Te8S (C2)
functional: DFT-HSE06
theoretical VBM–CBM gap: 1.02 eV

KVO3 (C2/c)
functional: DFT-HSE06
theoretical VBM–CBM gap: 4.85 eV
experimental value: KVO3 (Pbcm): band gap 3.1 eV (powder, 295 K, diffuse reflectance)

KAgF3 (Pnma)
functional: DFT-HSE06
theoretical VBM–CBM gap: 2.35 eV

SiC (P6_3)
functional: DFT-HSE06
theoretical VBM–CBM gap: 3.28 eV
experimental value: SiC (6H, P63mc): band gap 3.05 eV

TcGa2Sn (Cmce)
functional: DFT-HSE06
theoretical VBM–CBM gap: 0.00 eV

Cu3TaSe2S2 (Cmm2)
functional: DFT-HSE06
theoretical VBM–CBM gap: 2.60 eV

Ge2TeSe (R-3m)
functional: DFT-HSE06
theoretical VBM–CBM gap: 0.53 eV

Sm2Zr2O7 (Fd-3m)
functional: DFT-HSE06
remark: 4f levels left out
theoretical VBM–CBM gap: 4.83 eV

ZrSn3O8 (Pmn2_1)
functional: DFT-HSE06
theoretical VBM–CBM gap: 3.15 eV

LaY3Rh3PtSbTe3 (Amm2)
functional: DFT-HSE06
theoretical VBM–CBM gap: 0.83 eV

K12Pr10Se3S20 (P2)
functional: DFT-HSE06
remark: 4f levels left out
theoretical VBM–CBM gap: 1.64 eV

AcTaO4 (P2_1/c)
functional: DFT-r2SCAN
theoretical VBM–CBM gap: 5.16 eV

Al2SiO5 (Pnnm)
functional: DD-r2SCANH
theoretical VBM–CBM gap: 9.12 eV
experimental value: band gap 9.2 eV (andalusite, 300 K, normal-incidence specular reflectance)

NaBi4Mg2O4F9 (Cmc2_1)
functional: G0W0 with spin-orbit coupling
theoretical VBM–CBM gap: 4.76 eV

La6Mg2P3S4 (R-3m)
functional: r2SCAN+rVV10
theoretical VBM–CBM gap: 0.00 eV

rhombohedral AgBiSe2 (R-3m)
functional: DFT-HSE06
theoretical VBM–CBM gap: 0.70 eV
experimental value: AgBiSe2 (P-3m1): band gap 0.6 eV (at an unstated temperature)

BaSi4O9 (P-6c2)
functional: DFT-HSE06
theoretical VBM–CBM gap: 6.19 eV

Ca6NbO8 (Cmmm)
functional: DFT-HSE06
theoretical VBM–CBM gap: 1.31 eV

SrMn2O3 (P-3m1)
functional: r2SCAN+U
theoretical VBM–CBM gap: 2.51 eV

HgSe7 (P3121)
functional: r2SCAN+rVV10
theoretical VBM–CBM gap: 1.34 eV

K2Cu2ThS4 (C2/m)
functional: DFT-HSE06
theoretical VBM–CBM gap: 1.89 eV
experimental value: band gap 2.17 eV (optical measurement)

ReMn2CuSi5 (Cm), no spin
functional: DFT-r2SCAN
theoretical VBM–CBM gap: 0.49 eV

Li2BaSiTe4 (I-42m)
functional: DFT-HSE06
theoretical VBM–CBM gap: 1.36 eV

GaSnS3 (P-3m1)
functional: HSE06+D3
theoretical VBM–CBM gap: 1.46 eV

ZrSnO4 (Pca2_1)
functional: DFT-HSE06
theoretical VBM–CBM gap: 4.60 eV

Li4Al2Ti5Nb4O25 (P1)
functional: DFT-r2SCAN
theoretical VBM–CBM gap: 2.78 eV

CrB-type SrGe (Cmcm)
functional: r2SCAN+rVV10
theoretical VBM–CBM gap: 0.00 eV

BeSiN2 (Pca2_1)
functional: DFT-HSE06
theoretical VBM–CBM gap: 5.76 eV

CsInBi2Sb2 (Pnma)
functional: DFT-HSE06
theoretical VBM–CBM gap: 0.45 eV

Ba2HfS4 (I4/mmm)
functional: r2SCAN+rVV10
theoretical VBM–CBM gap: 1.14 eV

Na2CuTiO4 (C2/m)
functional: r2SCAN+U
theoretical VBM–CBM gap: 1.93 eV

CuBe6AlSe8 (F-43m)
functional: DFT-HSE06
theoretical VBM–CBM gap: 2.40 eV